Computed values

We ran SevenNet-l3i5+D3(BJ) (machine-learned potential) on orthorhombic antiperovskite Sr<sub>3</sub>SiO and found that its formation energy is -1.41 eV/atom.
Measurements on RuAl2 (Fddd) find a band gap of 0.3 eV (polycrystal, 95% dense, Arrhenius fit of resistivity above 500 K). When RuAl2 (Fddd) is calculated with HISS, the computed widest gap near the Fermi level is 0.766 eV and the computed gap between filled and empty levels is 0.766 eV.
We ran DFT-r2SCAN on Ru<sub>Hf</sub> in scheelite hafnium germanate (25% Ru substitution) and found that its net spin moment of the cell is 2 μB.
When a neutral V vacancy in TaVN (P3m1) (27-atom cell) is calculated with DFT-r2SCAN, the density of states within about 0.4 eV of the Fermi level is 0.499 states/eV per atom.
When the (11-20) facet of trigonal Li<sub>6</sub>NCl<sub>3</sub> (P-3m1) (t<sub>film</sub> = 3.6 Å) is calculated with DFT-r2SCAN, the electron affinity is 1.67 eV.
We ran HSEsol on tetragonal Nb<sub>2</sub>MoRu (P4/mmm) and found that its density of states within about 0.4 eV of the Fermi level is 0.318 states/eV per atom.
We ran DD-r2SCANH on CaV2O5 (P21/m) and found that its computed widest gap near the Fermi level is 3.328 eV, its computed gap between filled and empty levels is 3.328 eV and its largest spin moment on one atom is 0.785 μB.
When La2Cr4SiGe3C2 (I4mm) is calculated with DFT-HSE06, the density of states within about 0.4 eV of the Fermi level is 0.345 states/eV per atom, the spin polarisation near the Fermi level is 11.35 % and the largest spin moment on one atom is 2.007 μB.
We ran HSE12s+SOC on the (11-20) facet of hexagonal HfZr<sub>2</sub> (P6/mmm) (t<sub>film</sub> = 9.9 Å) (remark: doubtful: it includes the strain energy of another functional's geometry) and found that its surface energy is 2.03 J/m2.
When Se<sub>Sn</sub><sup>×</sup> in monoclinic ordered Sn<sub>0.5</sub>Ge<sub>0.5</sub>Se<sub>2</sub> (Pc) (pure-element reservoirs, 36-atom supercell) is calculated with MS-B86bl (remark: doubtful: it includes the strain energy of another functional's geometry), the formation energy is 2.45 eV.
We ran HISS on the (001) facet of orthorhombic BaAg<sub>2</sub>GeS<sub>4</sub> (I222) (t<sub>film</sub> = 11.9 Å) and found that its ionization potential is 6.01 eV.
When Zn<sub>Ag</sub> (site 1 of 3) in tetragonal SrAg<sub>6</sub>As<sub>2</sub> (P4/mmm) (site fraction 1/24) is calculated with DFT-r2SCAN, the substitution energy is -0.05 eV.